DFT results

According to r2SCAN meta-GGA, CrNi7 (P-6m2) has a near-Fermi-level density of states (DOS, window half-width ≈ 0.4 eV) of 1.304 states/eV per atom, a spin polarisation of the electronic states near the Fermi level of -32.24 % and a largest local magnetic moment (spin contribution) of 2.663 μB.
At the PBE0 level, Ge_Si (site 1 of 2) in delta′-strontium metasilicate (1 of 8 replaced) shows a calculated largest spacing between adjacent energy levels near the Fermi level of 6.949 eV and a calculated energy gap between occupied and unoccupied states of 6.949 eV.
At the r2SCAN meta-GGA level, Li substituting for Na in juangodoyite Na2CuC2O6 (P21/c) (1 in 8) shows a net spin magnetic moment per cell of 4 μB and a largest local magnetic moment (spin contribution) of 0.669 μB.
At the SCAN+rVV10 level, H2CuSeO5 (P-1) (remark: doubtful) shows a calculated largest spacing between adjacent energy levels near the Fermi level of 1.347 eV.
At the DFT-LDA level, Sr2CaPbS4 (P2/m) (remark: doubtful: it includes the strain energy of another functional's geometry) shows a ΔEf of -1.87 eV/atom.
According to PET-OMat-S (machine-learned potential), Mn2Fe4Co (R3m) has a ΔEf of 0.06 eV/atom.
As measured, Sr2In2O5 (Ima2) has a volume of 15.46 Å³/atom (diffraction). According to SevenNet-0 (machine-learned potential), Sr2In2O5 (C2/m) has an average volume per atom of 15.3 A^3/atom.
According to TM, a neutral Ag vacancy in Mg3AgIn (Pm-3m) (30-atom cell) has a near-Fermi-level density of states (DOS, window half-width ≈ 0.4 eV) of 0.344 states/eV per atom.